Q: What does PET-MAD-S 1.6 (machine-learned potential) give for K2Na2HgAs2 (space group R-3m) (remark: without LO-TO splitting)?
A: The highest optical phonon frequency at Γ is 239 cm⁻¹.

Q: What does r²SCAN+rVV10 give for L12 TiPd3 (space group Pm-3m) (-0.75% biaxial strain in the (111) plane) (remark: doubtful: the average over energy may be far from the value at the Fermi level itself, and can even change the other way)?
A: The N(E) within ~0.2 eV of E_F is 0.469 states/eV per atom.

Q: What does r2SCAN give for Ca2PdAuP2 (space group P-6m2)?
A: The ρ_ph(300 K) in the ab plane is 10.52 μΩ cm, the λ_ep is 0.259 and the electron mean free path (EMFP) at 300 K is 18.30 nm.

Q: What does r²SCAN+D3(BJ)-ATM give for ScHfTaO6 (space group P42nm)?
A: The atomic volume is 12.0 Å³/atom.

Task: estimate the r2SCAN result for TaO2 (space group P42/mnm) (on the lattice of VO2).
Answer: N(E) within ~0.2 eV of E_F 0.411 states/eV per atom

Q: What does PBEsol give for Sr2H3Br (space group P-3m1)?
A: The electron band mass is 0.49 m₀.

Q: What does PBEsol give for ZrHf3Al2C2 (space group P3m1)?
A: The E_f is -0.73 eV per atom.

As measured, unstrained Pd (Fm-3m) has a plasma energy of 6.5 eV (crystalline, Drude range up to 0.16 eV, damping 0.16 eV, optical), a plasma energy of 5.5 eV and a plasma energy of 5.67 eV (from infrared Drude fit, optical).
Task: estimate the r2SCAN result for face-centered cubic Pd (+1.5% biaxial strain in the (111) plane).
Answer: N(E) within ~0.2 eV of E_F 2.121 states/eV per atom, average v_F 2.951 10⁵ m/s, directionally averaged bare plasma frequency 7.319 eV, intraband plasma energy for polarisation parallel to the basal plane 7.123 eV, bare c-axis plasma frequency ω_p,c 7.697 eV and direction-averaged ρλ 4.390 10⁻¹⁶ Ω m²

Task: estimate the LDA result for MgGeAsP (space group I212121).
Answer: computed E_gap 1.25 eV

Measurements on unstrained MoTe2 (P63/mmc) find a volume of 24.96 Å³/atom (diffraction).
Task: estimate the rVV10 result for hexagonal MoTe2 (-1% uniaxial strain along [1-100]).
Answer: atomic volume 26.4 Å³/atom

Q: What does PET-OMat-S (machine-learned potential) give for CN (space group Pnnm) (-3% biaxial strain in the (010) plane)?
A: The atomic volume is 6.0 Å³/atom.

Task: estimate the r2SCAN result for Be3ZnSe4 (space group P-43m) (at 12 GPa).
Answer: κ_l,avg (300 K) 37.86 W/(m·K) and lattice thermal conductivity (κ_xx + κ_yy + κ_zz)/3 at 300 K with one isotope per element 44.34 W/(m·K)